GFN1-xTB (tight binding) gives HfS₈Ti₂Zr [Cmm2] ((001) plane strained biaxially by +2%) a mean electron mass of 2.86 electron masses.

DFT-LDA predicts that Mo3Mn3IrPd [Pm] has a density of states within about 0.2 eV of the Fermi level of 1.169 states/eV per atom.

GGA-PBEsol gives N₂NbTi [P4/mmm] ((100) plane strained biaxially by -2%) a lattice constant c of 4.218 Å, a density of 7.227 g/cm³, a mean distance to the nearest neighbour of 2.109 Å, a shortest distance from N to its first shell of neighbours of 2.109 Å, a longest distance from N to its first shell of neighbours of 2.145 Å and a strain normal to the (100) plane of 1.635 %.

GGA-PBEsol predicts that C1b MnPtSn (under biaxial strain of +2% in the (111) plane, other dimensions fixed) has a net moment of 1.22 μB per atom. As measured, unstrained MnPtSn (C1b, F-43m) has a saturation moment per atom of 1.17 μB.

PW91 gives NaSn₂ [I4/mmm] a volume of 28.6 Å³ per atom. When NaSn2 (C2/m) is measured, the volume is 28.91 Å³/atom (150 K, diffraction).

PET-OMAD-S (machine-learned potential) gives CoSiV [Pnma] ((001) plane strained biaxially by +3%) an energy relative to the unstrained cell of 23.48 meV/atom and a mean in-plane stress, positive in tension of 10.26 GPa.

PBE+D4 predicts that LiNa₇O₄ [C2/m] has a calculated band gap of 1.35 eV.

GGA-PBE gives AlGa₅P₆ [P3m1] ((0001) plane strained biaxially by +1%) (remark: without LO-TO splitting) a top optical phonon of 436 cm⁻¹.

DFT-LDA predicts that PbS₃Se₃Zn₅ [Cm] (lattice parameters set to PbCd₅S₃Se₃ values) has a calculated band gap of 1.27 eV.

MACE-MPA-0 (machine-learned potential) predicts that HgTe₂Zn [R3m] ((112̄0) plane strained biaxially by +3.6%) has a volume of 34.9 Å³ per atom.

PBE0@PBE predicts that tetragonal BaO₂ [I4/mmm] has a calculated band gap of 4.75 eV.

MACE-MPA-0 (machine-learned potential) predicts that AlN₅Sc₂Y₂ [R3m] has a shear modulus (Hill average) of 118.5 GPa, a Young's modulus (Hill average) of 292.8 GPa, an elastic constant C11 of 348.5 GPa, an elastic constant C12 of 118.6 GPa, an elastic constant C13 of 85.33 GPa and an elastic constant C33 of 388.4 GPa.

GGA-PBEsol predicts that CsSnI3 [P4/mbm] (remark: doubtful: it includes the strain energy of another functional's geometry) has an energy of formation of -1.13 eV per atom.

PBE+D3(BJ) gives S₇TeW₄ [P3m1] (-1.5% uniaxial deformation along [112̄0]) a lattice constant a of 3.188 Å, a lattice constant c of 24.72 Å, a density of 8.374 g/cm³, a mean distance to the nearest neighbour of 2.429 Å, a shortest distance from W to its first shell of neighbours of 2.392 Å and a longest distance from W to its first shell of neighbours of 2.711 Å.

GGA-PBE predicts that Co₆NbTa [P4/mmm] ((001) plane strained biaxially by +0.8%) has a density of states within about 0.2 eV of the Fermi level of 0.976 states/eV per atom.

r²SCAN gives Hf2WSiC4 [P3m1] (at 4 GPa) a volume of 13.4 Å³ per atom.

GGA-PBE gives CGd₃Ti [Pm3̄m] an energy of formation of 0.09 eV per atom.

PET-OMat-S (machine-learned potential) gives K₃LiO₂ [Pn3̄m] a volume of 20.0 Å³ per atom.

r²SCAN predicts that InLaPd₂ [P6₃/mmc] (at a pressure of 4 GPa) has a lattice constant a of 4.618 Å, a lattice constant c of 9.203 Å, a density of 9.117 g/cm³, a mean distance to the nearest neighbour of 2.835 Å, a shortest distance from Pd to its first shell of neighbours of 2.767 Å and a longest distance from Pd to its first shell of neighbours of 3.124 Å. In the lab, InLaPd2 (P63/mmc) at ambient pressure shows a = 4.644, c = 9.354 Å (293 K, diffraction).

PET-OMAD-S (machine-learned potential) gives Si₇Sn₅ [Cm] ((001) plane strained biaxially by +1%) an energy relative to the unstrained cell of 1.936 meV/atom and a mean in-plane stress, positive in tension of 1.189 GPa.

MACE-MPA-0 (machine-learned potential) predicts that Mg5Au [R32] has an energy of formation of -0.19 eV per atom.

GGA-PBEsol gives BaSrTi2O6 [Pmm2] (+0.75% uniaxial strain along [100]) a volume of 12.3 Å³ per atom.

AM05 predicts that alpha-Ti [P6₃/mmc] has a bulk modulus of 119 GPa. As measured, it has a bulk modulus of 108.4 GPa (α (hcp), 293 K).

optB88-vdW gives HfO₄S₄W₃ [Cmmm] (under biaxial strain of +1.5% in the (001) plane, other dimensions fixed) a density of states within about 0.4 eV of the Fermi level of 0.406 states/eV per atom.

rigid-ion Morse (force field) predicts that O₃SiZn [Imm2] ((010) plane strained biaxially by +1%) has an energy relative to the unstrained cell of 2.213 meV/atom and a mean in-plane stress, positive in tension of 3.840 GPa.

r²SCAN predicts that TiHfCN [R3m] (-1.5% uniaxial strain along [0001]) has a density of states within about 0.2 eV of the Fermi level of 0.289 states/eV per atom, a mean Fermi velocity of 6.812 10⁵ m/s, an energy relative to the unstrained cell of 3.513 meV/atom and a uniaxial stress, positive in tension of -6.827 GPa.

RPBE gives CSiSnTa [P3m1] (at a pressure of 20 GPa) a density of states within about 0.4 eV of the Fermi level of 0.633 states/eV per atom.

GGA-PBE predicts that hexagonal NiTe has a density of 8.230 g/cm³, a mean distance to the nearest neighbour of 2.666 Å, a lattice constant a of 4.051 Å, a lattice constant c of 5.289 Å and a mean distance from the Ni site to its 6 nearest neighbours of 2.673 Å. As measured, it has a density of 8.47 g/cm³ (imgreite, calculated from X-ray cell) and a = 3.964 Å (NiAs type, X-ray powder diffraction).

EAM (force field) gives Co₂FeNi₄Pt [P4mm] an elastic constant C44 of 110.3 GPa, a Poisson's ratio (Hill average) of 0.342, a longitudinal speed of sound in a polycrystal of 4.910 km/s, a transverse speed of sound in a polycrystal of 2.405 km/s and an elastic Debye temperature of 358.6 K.

GGA-PBEsol predicts that GeOV₂ [Cmmm] has a lowest optical phonon at the zone centre (negative if imaginary) of -176.3 cm⁻¹.

GGA-PBE gives Pb2ZnF6 [I4/mmm] a lattice constant a of 4.027 Å, a lattice constant c of 16.17 Å, a density of 7.520 g/cm³ and a mean distance to the nearest neighbour of 2.246 Å.

GGA-PBEsol predicts that Cu₂MgSe₄Sn [I4̄2m] has a density of 5.135 g/cm³, a mean distance to the nearest neighbour of 2.445 Å, a lattice constant a of 5.778 Å, a lattice constant c of 11.35 Å and a mean distance from the Mg site to its 4 nearest neighbours of 2.584 Å. In the lab, it shows a density of 5.197 g/cm³ (tetragonal, X-ray density) and a = 5.721, c = 11.435 Å (tetragonal).